First-principles data

## ZrCu2Zn intermetallic [Fm-3m, #225]
r2SCAN+SOC results
volume: 15 Å^3/atom
measured: volume 14.75 Å³/atom (diffraction)

## GaAl2BP4 [P3m1, #156], +1.5% biaxial (0001) strain at constant perpendicular cell length
SevenNet-0+D3(BJ) (machine-learned potential) results
strain energy Es: 4.929 meV atom⁻¹
direction-averaged in-plane stress σip (positive for tension): 2.874 GPa

## calcium yttrium oxide CaY2O4 [Cmcm, #63]
MACE-MPA-0 (machine-learned potential) results
volume: 14 Å^3/atom

## CaCu2GaGe [I4mm]
optB86b-vdW results
theoretical electronic band gap: 0.0 eV